At the r²SCAN+rVV10 level, body-centered cubic V (treated as non-magnetic) shows a ΔEf of 0.00 eV atom⁻¹. At the HSE06 level, PuNbO₄ (C2/c, No. 15) shows a theoretical electronic band gap of 2.64 eV. According to r²SCAN+rVV10, ZnTiNb₂O₈ (P2, No. 3) has a magnetization M of 0.00 Bohr magnetons per atom. According to r²SCAN, NaAg11V12F72 (C2/m) has a ΔEf of -2.59 eV atom⁻¹. At the r²SCAN level, a neutral Y vacancy in Y3Ag4Zn4 (Immm) (Y-rich) shows an energy of formation of 2.77 eV. According to r²SCAN, a neutral C vacancy in ScZr2NbC4 (R-3m) (C-rich) has an energy of formation of 0.31 eV. According to rev-vdW-DF2, FeSbS (P2₁/c, No. 14) has a theoretical minimum direct band gap of 0.66 eV. At the r²SCAN level, the (0001) surface of Zr6CO2 (P-31m) shows a surface energy of 1.60 J m⁻². At the r²SCAN level, an Ag₄HgSi₂S₇(11-1) slab (Cc, No. 9) shows a surface energy of 0.28 J m⁻². According to r²SCAN, KSmF4 (Pnma) has a hole polaron level depth (ε_pol − E_VBM) of 4.35 eV, a stabilisation energy of the self-trapped hole relative to the delocalised hole of 1.77 eV and a hole polaron hopping barrier of 0.447 eV. At the r²SCAN level, Ca4Sb2Te (I-42d) shows an atomic volume of 30.4 Å³ per atom. At the r²SCAN level, a Pt₂MnSi(100) slab (Pnma, No. 62) shows an E_vac − EF of 3.92 eV. According to HSE06, Na₂SO₃ (P-3, No. 147) has an atomic volume of 13.3 Å³ per atom. Experiment gives Na2SO3 (P-3) a volume of 13.10 Å³/atom (diffraction). According to r²SCAN+rVV10, a Cs₂WO₄(10-1) slab (C2/m, No. 12) (remark: perhaps lowered by a distortion) has a surface energy of 0.33 J m⁻². At the r²SCAN level, Ag₂S₃ (Fdd2, No. 43) shows an atomic volume of 23.6 Å³ per atom. According to r²SCAN, SrLa₈MgSi₆O₂₆ (P3, No. 143) has a density of 5.25 g/cc, a decomposition energy (negative if stable) of 3 meV atom⁻¹ and a cohesive energy (E_coh) of 6.78 eV atom⁻¹.